We ran PBE+D3 on Al2TeSe (R3m) and found that its atomic volume is 28.6 A^3/atom. We ran PBEsol on PtCu₅Sn₆ (C2/m) (+2% biaxial strain in the (001) plane) and found that its electronic density of states near the Fermi level (within about 0.4 eV) is 0.344 states/eV per atom, its strain energy E_s is 6.415 meV/atom and its mean in-plane stress σ_∥ (positive = tensile) is 2.887 GPa. We ran PBE on InCuO (Aem2) (-3% uniaxial strain along [100], other dimensions held) and found that its mean nearest-neighbour (NN) spacing is 2.005 Å, its distance from indium to the closest atom in its first coordination shell is 2.138 Å and its longest In–neighbour distance in the first coordination sphere is 2.553 Å. We ran PBEsol on H₄MgO₂Cl₂ (C2/m) and found that its atomic volume is 12.4 A^3/atom. Experimentally, H4MgO2Cl2 (C2/m) has a volume of 12.65 Å³/atom (298 K, diffraction). We ran PW91 on a sheet of Sb4S3SeTe2 (+1% uniaxial strain along a shortest lattice vector) and found that its theoretical E_g is 0.64 eV. We ran rev-vdW-DF2 on ordered Ge₀.₈₇₅Si₀.₁₂₅C (P3m1) and found that its atomic volume is 12.9 A^3/atom. We ran HSE06@PBE on AlGaO₃ (R3c) (+0.5% uniaxial strain along [0001]) and found that its theoretical lowest direct band-gap energy E_dir is 5.712 eV. When AlGaO3 (alloy, R-3c) is measured, the band gap is 6.45 eV (film, XPS energy-loss onset). We ran PET-MAD-S 1.6 (machine-learned potential) on CuAlTi₂O₆ (R3) (-0.75% biaxial strain in the (0001) plane) and found that its strain energy E_s is 1.651 meV/atom and its mean in-plane stress σ_∥ (positive = tensile) is -3.534 GPa. We ran r2SCAN on tungsten mononitride (WN) (P6₃mc) and found that its electronic density of states near the Fermi level (within about 0.2 eV) is 0.669 states/eV per atom and its ⟨v_F⟩ is 4.059 10⁵ m/s. When KCdI₃ (Pm-3m) (at 2 GPa) is calculated with PBEsol, the lowest optical phonon frequency at Γ (imaginary shown as negative) is -26.61 cm^-1. When rutile titanium dioxide (P4₂/mnm) is calculated with WC, the atomic volume is 10.4 A^3/atom. In the lab, TiO2 (P42/mnm) shows a volume of 10.38 Å³/atom (diffraction). When Pb2TiSnO6 (P4mm) (+1.2% biaxial strain in the (110) plane) is calculated with MACE-MPA-0 (machine-learned potential), the strain energy E_s is 2.269 meV/atom and the mean in-plane stress σ_∥ (positive = tensile) is 2.167 GPa. We ran r2SCAN on Au₂AgCu (Fm-3m) and found that its electronic density of states near the Fermi level (within about 0.2 eV) is 0.265 states/eV per atom and its ⟨v_F⟩ is 12.97 10⁵ m/s. When Hf₂Zr₅N₇ (C2/m) (+2.4% biaxial strain in the (010) plane, other dimensions held) is calculated with PBE, the electronic density of states near the Fermi level (within about 0.4 eV) is 0.338 states/eV per atom, the strain energy E_s is 24.71 meV/atom and the mean in-plane stress σ_∥ (positive = tensile) is 12.70 GPa. When TiSnS3Se (P3m1) is calculated with r2SCAN (remark: doubtful: it includes the strain energy of another functional's geometry), the formation enthalpy is -0.92 eV atom⁻¹. We ran r²SCAN+D3(BJ)-ATM on Zn2SeS (P3m1) (-1% uniaxial strain along [11-20]) and found that its theoretical E_g is 2.06 eV.